Computed values

GaAlO3 in R3 was studied in PBEsol, where its lattice constant a equals 4.943 Å, its lattice constant c equals 13.51 Å, its density equals 5.045 g/cm³, its mean distance to the nearest neighbour equals 1.882 Å and its mean distance from Ga to its 3 nearest neighbours equals 1.930 Å.

Cd6TeSSe4 in Cm was studied in revPBE (remark: doubtful: it includes the strain energy of another functional's geometry), where its energy of mixing from Cd3SSe2 and Cd3TeSe2 in the Cm structure equals 1.740 meV/atom.

The (010) surface of CdBiO2Br in P21/m (8.4 Å film) was studied in PBEsol, where its ionization potential equals 6.34 eV.

A neutral Si vacancy in PtSiS in P213 (24-atom cell, from the pure elements) was studied in PBE, where its formation energy equals 3.69 eV.

Within AM05, Ta2AsP in P-6m2 (remark: doubtful: it includes the strain energy of another functional's geometry) is found to have a formation energy of -0.79 eV/atom.

Within r2SCAN, the (100) Ga5P2As3 surface in Imm2 (5.9 Å slab) is found to have an electron affinity of 4.83 eV.

Within PBEsol, Mn at the Si position (site 1 of 3) in Ge5Si3 in R3m (1/12 substitution) is found to have a lattice constant a of 3.961 Å, a mean distance from the doped site to its 4 nearest neighbours of 2.393 Å and a change in volume per atom of 0.191 %.

the (100) LuZrAu4 surface in C2/m (13.3 Å slab) was studied in r2SCAN, where its density of states at the Fermi level equals 0.538 states/eV per atom.

Within PBEsol+D3, Ge3Sn3N8 in Pm (remark: doubtful) is found to have a hole mass (harmonic mean over directions) of 0.985 m_e.

Vanadium at the Ti position in TiCuAl4 in P4/nmm (1/4 substitution) was studied in PBE, where its substitution energy equals 0.42 eV.

Within r2SCAN, the (010) surface of MgCdHgTe3 in Imm2 (4.6 Å film) is found to have an ionization potential of 5.61 eV.

Within PBEsol, neutral interstitial H in Ti2CN in R-3m (28-atom cell, chemical potentials of the pure elements) is found to have a formation energy of 1.44 eV.

Neutral antisite S on the Se sublattice in Pb2SSe in R-3m (28-atom cell, chemical potentials of the pure elements) was studied in PBE, where its formation energy equals 0.05 eV.

The (001) surface of PbF2 in P41212 (12.1 Å film) was studied in HSE06@PBE, where its calculated smallest direct gap equals 5.619 eV. When bulk PbF2 (CaF2 type, Fm-3m) is measured, the band gap is 5.0 eV (approximate).

The (100) surface of NaNO2 in Imm2 (3.5 Å film) was studied in r2SCAN, where its calculated smallest direct gap equals 3.344 eV. Experiment gives bulk NaNO2 (Imm2) an optical gap of 3.14 eV (293.15 K, optical absorption edge).

Within LDA, the (001) α-cristobalite silica surface (6.9 Å slab) is found to have an ionization potential of 8.17 eV. Experimentally, SiO2 (amorphous) has an ionisation energy of 9.4 eV.

PtAu in P4/mmm was studied in RPBE, where its volume equals 17.1 Å³/atom.

Ti3NbC2 in Imm2 was studied in PBEsol, where its formation energy equals -0.66 eV/atom.

Bi substituting for Ti in a sheet of ZrTiP2Cl2 (1 in 6) was studied in LDA, where its calculated widest gap near the Fermi level equals 0.707 eV and its calculated gap between filled and empty levels equals 0.061 eV.

Within PBEsol, a neutral C vacancy (site 5 of 6) in TiSi5C6 in P3m1 (48-atom cell, from the pure elements) is found to have a formation energy of 3.38 eV.

2H-zinc sulphide was studied in PET-OMat-S (machine-learned potential), where its volume equals 20.2 Å³/atom. In experiments on it, the volume is 19.81 Å³/atom (diffraction).

A two-dimensional (2D) nanosheet of 3R-gallium selenide (N = 3 layers) was studied in r2SCAN+D3(BJ), where its electron effective mass equals 0.15 m_e.

Within LDA, the (110) surface of TiTaGe2Si2 in F222 (6.3 Å film) is found to have a density of states within about 0.2 eV of the Fermi level of 0.563 states/eV per atom.

YAl5N6 in C2/m was studied in PET-MAD-S 1.6 (machine-learned potential), where its formation energy equals -1.40 eV/atom.

A neutral missing Ni atom (site 3 of 4) in RuNiSi in Pm (24-atom supercell) was studied in PBEsol, where its density of states within about 0.4 eV of the Fermi level equals 0.705 states/eV per atom.

Within PBE+D3(BJ), a two-dimensional (2D) nanosheet of 1T-hafnium diselenide in P-3m1 (N = 4 layers) is found to have an electron affinity of 5.08 eV.

Within PBE, the (10-10) CoZn surface in P6/mmm (11.3 Å slab) is found to have a mean distance to the nearest neighbour of 2.445 Å, a distance between the film's outermost nuclei of 9.489 Å and a shortest distance between two atoms of 2.392 Å.

Within PBEsol, a neutral missing Ta atom (site 3 of 3) in TiTa3Nb2N6 in Pm (24-atom cell, chemical potentials of the pure elements) is found to have a formation energy of 1.86 eV.

Within PBEsol, Sb at the Pb position (site 1 of 3) in Pb3ZrTi2O9 in P4mm (1/6 substitution) (remark: doubtful) is found to have a net spin moment of the cell of 0.160 μB and a largest spin moment on one atom of 0.073 μB.

Within PBEsol, P at the C position (site 2 of 2) in Zr5Al2C3 in C2/m (1/9 substitution) is found to have a lattice constant a of 5.784 Å, a lattice constant b of 3.339 Å, a lattice constant c of 17.20 Å, a mean distance from the doped site to its 6 nearest neighbours of 2.450 Å and a change in volume per atom of 1.953 %.

Within SevenNet-0 (machine-learned potential), a neutral Ga vacancy (site 2 of 3) in InGa3Al2N6 in P3m1 (36-atom cell, from the pure elements) is found to have a formation energy of 7.09 eV.

Within PBEsol, the (010) In2GaAsSb2 surface in Imm2 (13.3 Å slab) is found to have a surface energy of 0.47 J/m2.